We ran PBEsol on GaZnBa (C2/m, #12) and found that its energy of formation is -0.34 eV per atom. When ordered Zr0.25Ti0.75C (Pmmm, #47) is calculated with PET-OMat-S (machine-learned potential), the energy of formation is -0.82 eV per atom. When NiCoRuW (Pmmm, #47) is calculated with LDA (remark: doubtful: it includes the strain energy of another functional's geometry), the energy of formation is -0.06 eV per atom. We ran PET-OMat-S (machine-learned potential) on Al2GaP3 (C222_1, #20) and found that its energy of formation is -0.56 eV per atom. We ran HSE06 on ScBN2 (P2/m, #10) (remark: doubtful: it includes the strain energy of another functional's geometry) and found that its energy of formation is -0.46 eV per atom. When GaTi2Hf (P4/mmm, #123) is calculated with optB88-vdW, the energy of formation is -0.27 eV per atom. When ordered NaMgAs0.5Sb0.5 (P4mm, #99) is calculated with PET-MAD-S 1.6 (machine-learned potential), the energy of formation is -0.72 eV per atom. We ran LDA on NbTiC (R3m, #160) and found that its energy of formation is -0.60 eV per atom. When NbV2Al3 (C2/m) is calculated with r²SCAN+SOC, the energy of formation is -0.30 eV per atom. We ran LAK on PbSiGe2 (Pmm2, #25) and found that its energy of formation is 0.26 eV per atom. We ran rSCAN on Ti2NbHfN4 (Cmmm, #65) (remark: doubtful: it includes the strain energy of another functional's geometry) and found that its energy of formation is -1.75 eV per atom. When CdCaSrAsP (Cmc2_1, #36) is calculated with SOGGA, the energy of formation is -0.93 eV per atom. When ScMoC2 (P63/mmc) is calculated with LDA (remark: doubtful: it includes the strain energy of another functional's geometry), the energy of formation is -0.47 eV per atom. When BeZn2S3 (R3m) is calculated with r2SCAN, the energy of formation is -1.02 eV per atom. When K2SnCl2I4 (C2/m) is calculated with r2SCAN, the energy of formation is -1.32 eV per atom. We ran vdW-DF3-opt2 on PbTi8Ge3 (Imm2, #44) (remark: doubtful: it includes the strain energy of another functional's geometry) and found that its energy of formation is -0.44 eV per atom. We ran RPA@r²SCAN on Li6AsO5I (F-43m) and found that its energy of formation is -2.03 eV per atom. When HgCuLiSiS4 (I-4, #82) is calculated with r2SCAN, the energy of formation is -0.76 eV per atom. We ran PET-OMat-S (machine-learned potential) on AlIrNb6 (Pm-3, #200) and found that its energy of formation is -0.32 eV per atom. We ran WC on Pt2Ta (I4/mmm, #139) and found that its energy of formation is -0.76 eV per atom. We ran r²SCAN+rVV10 on ZnP2Te (R3m, #160) (remark: doubtful: it includes the strain energy of another functional's geometry) and found that its energy of formation is 0.05 eV per atom. We ran LDA on barium disilicide (BaSi2) (P6_3/mmc, #194) and found that its energy of formation is -0.44 eV per atom. Experimentally, BaSi2 (Pnma) has a formation enthalpy of -140 kJ/mol (powder, Knudsen effusion vapour pressures). When MoVP2 (Pmm2, #25) (3/3 superlattice) is calculated with PBEsol, the energy of formation is -0.85 eV per atom. We ran HSE06 on Zr2Ta (I4/mmm, #139) (remark: doubtful: it includes the strain energy of another functional's geometry) and found that its energy of formation is 0.16 eV per atom.